DFT results

Task: estimate the MS2 result for Heusler alloy Ru2TiGe.
Answer: atomic volume 13.7 Å³ per atom

Experiment gives EuTiO3 (I4/mcm) a saturation moment per atom of 1.386 μB (powder, in a saturating field, 1.3 K, saturation magnetisation above 1.4 T).
Task: estimate the r2SCAN result for EuTiO3 (Pm-3m) (remark: in its own antiferromagnetic order).
Answer: total magnetic moment per atom 0.00 μB per atom

Q: What does vdW-DF2 give for D022 VAl3?
A: The total magnetic moment per atom is 0.00 μB per atom.

Q: What does PBEsol give for Nb2CAs MAX phase (P63/mmc)?
A: The C33 is 355 GPa, the C44 is 181 GPa and the C66 is 118 GPa.

As measured, Tl2Ba2CaCu2O8 (I4/mmm) has a volume of 14.52 Å³/atom (diffraction).
Q: What does rev-vdW-DF2 give for Tl-2212 (Tl2Ba2CaCu2O8)?
A: The atomic volume is 14.8 Å³ per atom.

In experiments on In6S7 (P21/m), the volume is 22.86 Å³/atom (diffraction).
Q: What does optB88-vdW give for In6S7 (P21/m)?
A: The atomic volume is 23.7 Å³ per atom.

In experiments on B3 Ba5 F1 O9 (Pnma), the optical gap is 5.42 eV (orthorhombic, Sr5(BO3)3F type, single crystal, 80 K, optical absorption).
Q: What does HSE06+D3 give for B3 Ba5 F1 O9 (Pnma)?
A: The computed band gap E_g is 5.85 eV.

Task: estimate the r2SCAN result for half-Heusler HfCoSb (F-43m).
Answer: E_form -0.70 eV atom⁻¹

Experimentally, NbB2 (P6/mmm) has a = 3.1, c = 3.31 Å (C32).
Task: estimate the PBE+D3 result for hexagonal NbB2.
Answer: a-axis length 3.083 Å and c-axis length 3.291 Å

Task: estimate the r2SCAN+D4 result for Na2In2SiS6 (Cc).
Answer: E_form -1.03 eV atom⁻¹

Experiment gives Ge1 S3 Sn1 (P21/c) b = 10.22, c = 6.873 Å (on the paper's own axes).
Task: estimate the PBE0 result for Ge1 S3 Sn1 (P2_1/c).
Answer: a-axis length 7.904 Å, b 10.835 Å, c-axis length 6.847 Å and β angle 105.68 deg

When SrSe (Fm-3m) is measured, the smallest direct gap is 4.47 eV (NaCl structure, 2 K, at X).
Task: estimate the G0W0@r2SCAN, plus r2SCAN's shift by spin-orbit coupling result for B1 SrSe (on the r2SCAN+rVV10 structure).
Answer: computed minimum direct energy gap 4.52 eV

Q: What does r2SCAN+D4, with HSE06's ε∞ give for orthorhombic CuGeO3?
A: The static dielectric constant is 6.7.

Measurements on Ba3 Dy2 P4 S16 (Pbcn) find a = 19.112, b = 10.265, c = 12.602 Å (293 K, diffraction, on the paper's own axes).
Q: What does HSEsol give for Ba3 Dy2 P4 S16 (Pbcn)?
A: The a-axis length is 18.987 Å, the b is 10.224 Å and the c-axis length is 12.540 Å.

Q: What does HSE06+D3 give for KBaB5O9 (P21/c)?
A: The computed band gap E_g is 6.92 eV.

As measured, Pd3Pb (Pm-3m) has a volume of 16.16 Å³/atom (diffraction).
Q: What does PBE+D3 give for Pd3Pb (Pm-3m)?
A: The atomic volume is 16.6 Å³ per atom.

Experimentally, MoN (P63mc) has a volume of 10.01 Å³/atom (diffraction).
Q: What does r2SCAN give for δ-MoN (P6_3mc)?
A: The atomic volume is 10.0 Å³ per atom.

Experimentally, TiAu2 (I4/mmm) has a volume of 16.74 Å³/atom (diffraction).
Task: estimate the HSE06 result for intermetallic TiAu2 (I4/mmm).
Answer: atomic volume 17.1 Å³ per atom

Task: estimate the r2SCANh result for NaCl-type GdAs (remark: in its own antiferromagnetic order).
Answer: total magnetic moment per atom 0.00 μB per atom

Experimentally, ScAu (Pm-3m) has a formation enthalpy of -152 kJ/mol.
Task: estimate the r2SCAN result for B2 ScAu.
Answer: E_form -0.86 eV atom⁻¹

Experimentally, ZrN (Fm-3m) has a volume of 11.99 Å³/atom (diffraction).
Task: estimate the B3LYP result for B1 ZrN.
Answer: atomic volume 12.2 Å³ per atom

Q: What does r2SCAN with its own U and V give for manganese zinc arsenide (Mn2ZnAs2) (P-3m1) (on the r2SCAN structure)?
A: The spin magnetic moment of Mn is 4.37 μ_B.

Task: estimate the BEEF-vdW result for YCrO4 (I41/amd).
Answer: C33 277 GPa, C44 45.1 GPa and C66 16.4 GPa

Task: estimate the BLYP result for FeAl2O4 (Fd-3m).
Answer: spin magnetic moment of Fe 3.18 μ_B